Computed values

Q: What does RPBE give for CrAsO4 in I41md (compare: structure)?
A: The RPBE equilibrium volume is 10.19 Å³ per atom, the energy of formation E_f at the RPBE level is -1.289 eV per atom and the highest RPBE on-site magnetic moment is 2.23 Bohr magnetons.
In the lab, CrAsO4 (phase not stated) shows a formation enthalpy of -1062.1 kJ/mol (298.15 K).

Task: estimate the r²SCAN+U result for CsMnFeF6 in Imma.
Answer: calculated band-gap energy 0.88 eV

Task: estimate the DFT-PBE result for Rb2MnCl6 in P-3m1.
Answer: maximum atomic magnetic moment μ_max 2.75 Bohr magnetons, saturation magnetic polarisation Js 0.00 T and energy by which FM order is favored over the best competing order -3 meV per magnetic atom

Q: What does an optimally tuned hybrid (PBE-based) give for K2SO3 in P-3m1?
A: The calculated smallest vertical gap minus fundamental gap at the optimally tuned hybrid level is 0.18 eV, the tuned fraction of short-range exact exchange is 40.1 % and the spread Ω of the Wannier function used in the optimal tuning is 2.77 Å².

Task: estimate the DFT-HSE06 result for Cu4I3Br in P-43m.
Answer: calculated direct gap Eg^dir 2.50 eV

Task: estimate the DFT-r2SCAN result for NaBiO2 in Ibam.
Answer: calculated direct gap Eg^dir 2.97 eV

Q: What does r²SCAN+rVV10 give for FeBrCl2 in C2/m?
A: The formation enthalpy is -0.99 eV per atom.

Q: What does DFT-r2SCAN give for cubic Laves phase LuCo2 in Fd-3m?
A: The formation enthalpy is -0.20 eV per atom.

Task: estimate the DFT-r2SCAN result for Tl2Co3O3(SO4)2 in P321.
Answer: density ρ 4.77 g/cm³, decomposition energy ΔEd (compound minus competing phases) 85 meV/atom and atomisation energy per atom 4.37 eV per atom

Q: What does r²SCAN+rVV10 give for Ba4Sb2O in I4mm?
A: The magnetic moment per atom is 0.00 μB per atom.

Q: What does r²SCAN+rVV10 give for TlTh2Te6 in Amm2?
A: The volume is 35.2 Å³ per atom.

Task: estimate the PBE0 result for cubic perovskite CsYbF3 in Pm-3m.
Answer: formation enthalpy -3.48 eV per atom

Task: estimate the r²SCAN+D4 result for HfONH in Pnma.
Answer: formation enthalpy -2.10 eV per atom

Task: estimate the DFT-r2SCAN result for LiMg3Mn2Te6 in P1.
Answer: maximum atomic magnetic moment μ_max 4.42 Bohr magnetons, saturation magnetic polarisation Js 0.00 T and energy by which FM order is favored over the best competing order -27 meV per magnetic atom

Task: estimate the DFT-r2SCAN result for the YHf4C5 (310) surface in I4/m.
Answer: surface energy per unit area 1.64 J/m²

Q: What does DFT-r2SCAN give for KNi3As2 in C2/m?
A: The volume is 17.6 Å³ per atom.

Q: What does DFT-r2SCAN give for CaTiVO5 in Pmn21?
A: The bulk elastic modulus is 78 GPa.

Task: estimate the DFT-r2SCAN result for CoZrNb2S6 in P6322.
Answer: density ρ 4.81 g/cm³, decomposition energy ΔEd (compound minus competing phases) 62 meV/atom, atomisation energy per atom 5.38 eV per atom and Fermi-level density of states 0.41 per eV per atom

Task: estimate the DFT-r2SCAN result for ScNi2Zn3 in P6/mmm.
Answer: G-modulus 38 GPa and Young's modulus 103 GPa

Q: What does r²SCAN+rVV10 give for PbMgF6 in R-3?
A: The G-modulus is 28 GPa and the Young's modulus is 66 GPa.

Q: What does r²SCAN+rVV10 give for Ag3SbS3 in Cc?
A: The formation enthalpy is -0.15 eV per atom.
In the lab, Ag3SbS3 (R3c) shows a formation enthalpy of -141 kJ/mol (298 K, EMF).

Q: What does DFT-r2SCAN give for LaYCo4 in R3m?
A: The density ρ is 7.93 g/cm³, the decomposition energy ΔEd (compound minus competing phases) is 130 meV/atom, the atomisation energy per atom is 4.46 eV per atom and the Fermi-level density of states is 0.76 per eV per atom.

Task: estimate the r²SCAN+D4 result for imiterite (Ag2HgS2).
Answer: formation enthalpy -0.17 eV per atom

Q: What does DFT-r2SCAN give for Sn2GeO6 in P42/mnm?
A: The density ρ is 6.74 g/cm³, the decomposition energy ΔEd (compound minus competing phases) is 28 meV/atom and the atomisation energy per atom is 4.87 eV per atom.

Task: estimate the r²SCAN+rVV10 result for K4BeP2 in C2/m.
Answer: volume 28.7 Å³ per atom
Experiment gives K4BeP2 (R-3m) a volume of 32.36 Å³/atom (diffraction).

Q: What does DFT-r2SCAN give for CoSeS in Pmn21?
A: The maximum atomic magnetic moment μ_max is 1.09 Bohr magnetons, the saturation magnetic polarisation Js is 0.24 T, the magnitude of the spin polarisation P at the Fermi energy is 100 % and the energy by which FM order is favored over the best competing order is 63 meV per magnetic atom.

Task: estimate the PET-OMat corrected by r²SCAN result for TmCuW2O8 in P-1 (temperature: 1200).
Answer: thermal expansion anisotropy (α_max − α_min along the cell axes) from 300 K to 1200 K in MD with a DFT-corrected potential 14.9 ppm/°C and abs(mean αL) over 300–1200 K 7.0 ppm/°C

Task: estimate the DFT-HSE06 result for K4MgZnSi2 in C2/m.
Answer: calculated direct gap Eg^dir 1.11 eV

Q: What does DFT-PBE give for C40 TaSi2 in P6222?
A: The bulk elastic modulus is 185 GPa.
In experiments on it, the bulk modulus is 192.5 GPa (295 K, resonant ultrasound spectroscopy).

Task: estimate the DFT-r2SCAN result for Cs2CaMgF6 in Fm-3m.
Answer: density ρ 4.52 g/cm³, decomposition energy ΔEd (compound minus competing phases) 9 meV/atom and atomisation energy per atom 4.66 eV per atom

Q: What does RPBE give for KNi2Se2 in I4/mmm (compare: mixture)?
A: The RPBE equilibrium volume is 21.90 Å³ per atom, the energy of formation E_f at the RPBE level is -0.465 eV per atom and the highest RPBE on-site magnetic moment is 0.87 Bohr magnetons.
Experiment gives it a volume of 20.49 Å³/atom (diffraction).

Task: estimate the DFT-HSE06 result for Cs2AgAuCl6 in I4/mmm.
Answer: calculated band-gap energy 1.80 eV